First-principles data

According to PBE, NaMnCrCl6 (R3) has a net magnetization of 0.22 μB/atom.

According to r2SCAN+rVV10, BrCl (bromine chloride) (P1, #1) has a mass density of 3.14 g cm⁻³, a formation energy ΔEcp relative to the most competing phases of 77 meV per atom and a cohesive energy Ec of 1.45 eV per atom.

At the r2SCANh level, AcPaO₄ (R3̄m, #166) shows a net magnetization of 0.00 μB/atom.

Experimentally, Hg2P2Se6 (monoclinic, C2/c) has a density of 6.05 g/cm³ (directly measured, not X-ray). According to r2SCAN+rVV10, Hg2P2Se6 (R-3) has a mass density of 6.11 g cm⁻³, a formation energy ΔEcp relative to the most competing phases of 8 meV per atom and a cohesive energy Ec of 2.65 eV per atom.

According to r2SCAN+rVV10, RbAuBr₂ (I4̄2m, #121) has a formation enthalpy of -1.05 eV per atom.

As measured, ErCuS2 (Pnma) has a volume of 20.58 Å³/atom (diffraction). At the rev-vdW-DF2 level, ErCuS₂ (P3m1, #156) shows a mean atomic volume of 19.8 Å³/atom.

According to PBE, SrPt₂Cd (Cmcm, #63) has a formation enthalpy of -0.52 eV per atom.

According to r2SCAN, Y₂Ni₂Sn (P4/mbm, #127) has a net magnetization of 0.00 μB/atom.